{"formula": "KSeCN", "sg": "P-1", "xc": "r2SCAN+rVV10", "position of the strongest Raman peak above 50 cm⁻¹ [1/cm]": 2111, "Raman efficiency of the most intense line above 50 cm⁻¹ [10⁻⁹ per cm and steradian]": 179.5, "total Raman efficiency S_tot for shifts above 50 cm⁻¹ without LO lines [10⁻⁹ per cm and steradian]": 944.8, "integrated intensity of the strongest Raman peak relative to the total above 50 cm⁻¹ (LO modes excluded) [%]": 19, "frequency of the highest optical mode at q = 0 neglecting LO–TO splitting [1/cm]": 2114, "measured": "KSeCN (P21/c): highest zone-centre phonon 2074 cm⁻¹ (powder, Raman)"}
{"formula": "Hf3GeO8", "sg": "I-42m", "xc": "r²SCAN", "position of the strongest Raman peak above 50 cm⁻¹ [1/cm]": 343, "Raman efficiency of the most intense line above 50 cm⁻¹ [10⁻⁹ per cm and steradian]": 87.2, "total Raman efficiency S_tot for shifts above 50 cm⁻¹ without LO lines [10⁻⁹ per cm and steradian]": 407.1, "integrated intensity of the strongest Raman peak relative to the total above 50 cm⁻¹ (LO modes excluded) [%]": 21, "frequency of the highest optical mode at q = 0 neglecting LO–TO splitting [1/cm]": 771}